Simulation summary

With DFT (PBE), we obtain for Sr₂LaRuO₆ in R3̄ (-1.5% biaxial strain in the (11-20) plane) (remark: doubtful) a conduction-band effective mass of 0.82 m0. Calculations on LiNbO₃ in C2/m with SevenNet-0 (machine-learned potential) yield an atomic volume of 12.6 Å3/atom. Experimentally, LiNbO3 (R3c) has a volume of 10.61 Å³/atom (293 K, diffraction). Calculations on NbNi₁₂Ga₃ in P4/mmm with DFT (PBE) yield a magnetic moment of 0.09 Bohr magnetons per atom. Calculations on PdCuIn in P3m1 with DFT-LDA yield a N(E) within ~0.2 eV of EF of 0.354 states/eV per atom. Calculations on CoNiIn2 in P4/mmm (-2.4% biaxial strain in the (001) plane) with DFT (PBEsol) yield a lattice strain Δd/d0 of the (001) planes of 4.076 %. With PBE+D3(BJ), we obtain for zinc-blende BP in F4̄3m a Poisson's ratio νH in the Hill approximation of 0.128, a HV (empirical estimate) of 25.51 GPa, a longitudinal sound velocity vl (polycrystalline) of 11.44 km/s, a transverse sound velocity vt of the polycrystalline aggregate of 7.467 km/s and a Debye temperature derived from elastic moduli of 1081 K. Measurements on it find a Poisson's ratio of 0.19, a microindentation hardness of 37 GPa (sphalerite, low-temperature form) and a Debye temperature of 985 K. With PBE+D3(BJ), we obtain for VMoSe3S in P3m1 (at 3 GPa) a magnetic moment of 0.14 Bohr magnetons per atom. Calculations on InBiNF in P3m1 with PBE+D3(BJ) yield an atomic volume of 19.3 Å3/atom. With DFT (PBE), we obtain for Cr₃SnO₈ in Pmmm an atomic volume of 10.4 Å3/atom. With DFT-LDA, we obtain for CsRbTeI₆ in F4̄3m (+3% uniaxial strain along [001]) a total energy per atom referenced to zero strain of 1.692 meV per atom and a tension-positive uniaxial stress of 0.456 GPa. With PBE+rVV10L, we obtain for a freestanding sheet of ordered MoS₀.₅Se₁.₅ (+1.5% biaxial strain in its plane) (remark: doubtful) an IP of 5.39 eV. With DFT-LDA, we obtain for Sn3Ge3N8 in Pm (-1% biaxial strain in the (001) plane) (remark: doubtful) a hole effective mass mh* harmonically averaged over directions of 2.325 m0.